Simulation summary

* ordered In₀.₅Al₀.₅ScO₃ in R3, rhombohedral: PBEsol calculated minimum direct band gap 3.545 eV
* ordered YIn₀.₅Ga₀.₅O₃ in P6̄m2, hexagonal, uniaxially strained by -1% along [112̄0]: PBEsol calculated minimum direct band gap 2.628 eV
* lead zirconium oxide PbZrO₃ in P4mm, tetragonal: HSE06@PBE calculated minimum direct band gap 3.702 eV
* Ba₂ClF₂I in P4mm, tetragonal, uniaxially strained by -0.5% along [110]: HSE06@PBE calculated minimum direct band gap 5.463 eV
* ordered In₀.₇₅Ga₀.₁₂₅Al₀.₁₂₅N in Pm, monoclinic, under 6 GPa: LDA (remark: doubtful: the gap is so narrow that the bands may be crossed or inverted) calculated minimum direct band gap 0.114 eV
* 8H-ZnS in P63mc, -3% biaxial strain in the (0001) plane: mBJ calculated minimum direct band gap 3.650 eV [measured: unstrained ZnS (8H, P63mc): band gap 3.83 eV]
* SrTiO3 in P4mm, on the lattice of BaTiO3: HSEsol calculated minimum direct band gap 3.924 eV [measured: unstrained SrTiO3 (cubic perovskite, Pm-3m): smallest direct gap 3.75 eV (Γ-Γ)]
* ordered GaTe₀.₅Se₀.₂₅S₀.₂₅ in P3m1, trigonal: HSEsol calculated minimum direct band gap 0.756 eV
* γ-Li₃O₄P, under biaxial strain of -1% in the (001) plane: PBEsol calculated minimum direct band gap 5.912 eV [measured: unstrained Li3O4P (Pnma): optical gap 8.16 eV (single crystal, 293 K, optical absorption edge at K = 100 cm-1)]
* wurtzite CdTe, uniaxially strained by -1.5% along [0001]: B3LYP calculated minimum direct band gap 1.658 eV [measured: CdTe (P63mc): band gap 1.47 eV (film, UV-Vis absorption)]
* AsGa₂In₄P₅ in Pm, monoclinic, under biaxial strain of +2% in the (100) plane: HSE06@PBE calculated minimum direct band gap 0.938 eV
* strontium titanium tin oxide Sr₃Ti₂SnO₉ in P4/mmm, tetragonal, uniaxially strained by -1.2% along [100]: PBEsol calculated minimum direct band gap 2.212 eV
* InGaN2 in P3m1: HSE06@PBE calculated minimum direct band gap 1.339 eV [measured: In0.5Ga0.5N (alloy, wurtzite, P63mc): band gap 1.75 eV (film, 295 K, optical absorption)]
* ScTaO4 in Cmmm: GW (G0W0@PBE) calculated minimum direct band gap 4.121 eV
* ilmenite O₃SnZn: HSE06@PBE calculated minimum direct band gap 3.119 eV [measured: band gap 3.7 eV (powder, optical absorption)]
* ordered PbSn₂S₀.₅Se₂.₅ in Cm, monoclinic, uniaxially strained by -0.5% along [001]: PW91 calculated minimum direct band gap 0.218 eV
* wurtzite MgSe in P6₃mc, hexagonal: PBE calculated minimum direct band gap 2.554 eV [measured: MgSe (zincblende, F-43m): band gap 4.0 eV]
* YInN2 in P21/m, -1.5% biaxial strain in the (010) plane: HSE06@PBE calculated minimum direct band gap 1.840 eV
* hexagonal La₂O₃ in P3̄m1, trigonal, biaxially strained by +1% in the (0001) plane, cell otherwise fixed: PBEsol calculated minimum direct band gap 3.872 eV [measured: La2O3 (C-form, Ia-3): optical gap 5.6 eV (film, onset of strong absorption, UV absorption edge)]
* BrNZn₂ in Pnma, orthorhombic: PBE calculated minimum direct band gap 1.965 eV [measured: BrNZn2 (Pna21): band gap 3.28 eV]
* ordered WS₀.₅Se₁.₅, two-dimensional crystal, +1.6% in-plane uniaxial strain perpendicular to the shortest lattice vector: LDA calculated minimum direct band gap 1.485 eV
* In3GaP4 in P-43m: r2SCAN calculated minimum direct band gap 1.052 eV [measured: In0.75Ga0.25P (P63mc): band gap 1.6 eV (nanostructure, 10 K, photoluminescence assigned to band-to-band emission)]
* cubic CsPbBr3 in Pm-3m, -1% biaxial strain in the (111) plane: GW (G0W0@PBE) calculated minimum direct band gap 2.767 eV
* RuAl2 in Fddd: HSEsol calculated minimum direct band gap 1.734 eV
* ordered Ga₀.₅Al₀.₅N in P3m1, trigonal: HSE06@PBE calculated minimum direct band gap 3.985 eV
* zinc-blende Si₀.₅Ge₀.₅, biaxially strained by +1% in the (001) plane, cell otherwise fixed: PBEsol calculated minimum direct band gap 1.384 eV
* ordered Ge₀.₅Si₀.₅O₂ in F4̄3m, cubic: PBE0@PBE calculated minimum direct band gap 6.815 eV
* magnesium zirconium oxide MgZrO₃ in P4mm, tetragonal: LDA+U calculated minimum direct band gap 2.744 eV
* B1 CdS: PBE calculated minimum direct band gap 1.628 eV [measured: CdS (P63mc): band gap 2.58 eV (at 1.3 K)]
* indium aluminum oxide InAlO₃ in R3m, rhombohedral: HSE06 calculated minimum direct band gap 3.881 eV
* ordered Sn₀.₁Si₀.₄Ge₀.₅ in I4̄m2, tetragonal, under biaxial strain of -1.5% in the (001) plane: HSE06 (remark: doubtful: the step to a band edge, which was taken from another method's bands, may not hold here) calculated minimum direct band gap 0.940 eV
* Ga3AlN4 in P-43m: r2SCAN+D3(BJ) calculated minimum direct band gap 2.868 eV [measured: Ga3AlN4 (alloy, P63mc): band gap 3.95 eV (film, 106 nm, 300 K, spectroscopic ellipsometry)]